Simulation summary

According to AM05, hexagonal Pt₂AsTe [No. 187] has an electronic DOS in a window of about ±0.2 eV centered on the Fermi energy of 0.636 states/eV per atom and an average electron speed at the Fermi level of 5.275 10⁵ m/s.

At the r2SCAN level, orthorhombic PdGe₂ [No. 58] shows a theoretical density of 7.923 g cm⁻³, a mean nearest-neighbour distance of 2.520 angstrom, an a-axis length of 5.923 angstrom, a b-axis length of 6.148 angstrom, a length of lattice vector c of 2.897 angstrom and a mean distance between the palladium site and the 6 closest atoms of 2.541 angstrom.

At the r2SCAN level, monoclinic Sn₄AsSbBr₂ [No. 10] (at the lattice parameters of Pb₄AsSbBr₂) (remark: doubtful: differences from other cells or methods may come from unequal k-meshes, smearings or other settings; without LO-TO splitting) shows a highest optical phonon frequency at Γ of 133 cm^-1.

At the HSE06 level, cubic Cs₂LiMoF₆ [No. 225] shows a lowest zone-centre optic mode frequency (negative when imaginary) of -100.3 cm^-1.

According to PET-MAD-S 1.6 (machine-learned potential), tetragonal HfIr [No. 123] (remark: without LO-TO splitting) has a highest optical phonon frequency at Γ of 137 cm^-1.

At the GFN1-xTB (tight binding) level, Ge2Si [P-3m1] (remark: doubtful: the gap is so narrow that the bands may be crossed or inverted) shows a calculated band-gap energy of 0.05 eV.

According to SG4, rhombohedral MgHgS₂ [No. 166] has a total (electronic + ionic) dielectric constant of 8.6.

According to BEEF-vdW, tetragonal VZrCN [No. 129] has a mean atomic volume of 10.9 Å^3/atom.

At the vdW-DF3-opt2 level, hexagonal NaIrTe₂ [No. 194] shows a formation energy from the elements of -0.36 eV atom⁻¹.

At the PBEsol level, CuScSiTe4 [I-4] (remark: without LO-TO splitting) shows a highest optical phonon frequency at Γ of 344 cm^-1.

According to PBEsol+D3(BJ), orthorhombic Ge₇C [No. 38] ((001) plane strained biaxially by +1.6%) has a mean atomic volume of 19.8 Å^3/atom.

According to vdW-DF2, tetragonal MnCoZn₄ [No. 123] (uniaxial [100] strain of -3%) has an electronic DOS in a window of about ±0.2 eV centered on the Fermi energy of 0.604 states/eV per atom, a spin polarization ratio near the Fermi energy of -26.49 % and a largest single-site spin moment (m_max) of 2.453 μB.

According to PET-OMAD-S (machine-learned potential), orthorhombic Ta₄ZrNbW₂Co₄ [No. 38] ((001) plane strained biaxially by +0.75%) (remark: without LO-TO splitting) has a highest optical phonon frequency at Γ of 292 cm^-1.

At the PET-OMAD-S (machine-learned potential) level, tetragonal Zr₃V₂Zn [No. 123] (remark: not the ground state) shows a shear modulus (VRH average) of 20.40 GPa, an E_Hill of 57.61 GPa, a stiffness matrix element C11 of 123.7 GPa, a stiffness matrix element C12 of 104.5 GPa, a stiffness matrix element C13 of 101.6 GPa and a stiffness matrix element C33 of 119.3 GPa.

Experimentally, unstrained BeO (bromellite, P63mc) has a highest zone-centre phonon of 1097 cm⁻¹ (Raman). At the PBEsol level, BeO [P42/mnm] (+2.4% biaxial strain in the (100) plane) (remark: without LO-TO splitting) shows a highest optical phonon frequency at Γ of 933 cm^-1.

Experimentally, V3Si (Pm-3n) has a formation enthalpy of -163.3 kJ/mol (powder, 298.15 K, fluorine bomb combustion calorimetry). At the LDA level, A15 V3Si [Pm-3n] shows a formation energy from the elements of -0.51 eV atom⁻¹.

According to r2SCAN, cubic PdCu₄Sb [No. 216] (under 12 GPa pressure) has a mean atomic volume of 12.8 Å^3/atom.

According to LDA, rhombohedral In₄NPAs₂ [No. 160] (uniaxial [11̄00] strain of -2%) has a mean atomic volume of 23.4 Å^3/atom.

According to PBEsol, InAl4Sb4P [Cm] has a lowest zone-centre optic mode frequency (negative when imaginary) of 40.14 cm^-1.

According to PBEsol, tetragonal YIr₂Sn [No. 139] has an electronic DOS in a window of about ±0.2 eV centered on the Fermi energy of 0.237 states/eV per atom, an average electron speed at the Fermi level of 8.475 10⁵ m/s, a shear modulus (VRH average) of 76.50 GPa, an E_Hill of 200.6 GPa, a stiffness matrix element C11 of 245.8 GPa and a stiffness matrix element C12 of 147.5 GPa.

At the DD-RSH-CAM level, cubic nitrogen(IV) oxide [No. 204] shows a calculated direct band gap of 7.947 eV.

When unstrained BaZnO2 (P3121) is measured, the volume is 17.00 Å³/atom (diffraction). At the rigid-ion Morse (force field) level, orthorhombic barium zinc oxide [No. 63] ((010) plane strained biaxially by +2%) shows a mean atomic volume of 15.8 Å^3/atom.

At the PET-OMat-S (machine-learned potential) level, tetragonal PdRu₇Si₄ [No. 121] shows a shear modulus (VRH average) of 39.84 GPa, an E_Hill of 112.4 GPa, a stiffness matrix element C11 of 318.8 GPa, a stiffness matrix element C12 of 157.1 GPa, a stiffness matrix element C13 of 154.2 GPa and a stiffness matrix element C33 of 321.9 GPa.

At the LDA level, tetragonal ZnBeSi₂As₄ [No. 82] shows a hole conductivity effective mass (directional harmonic mean) of 0.196 m0.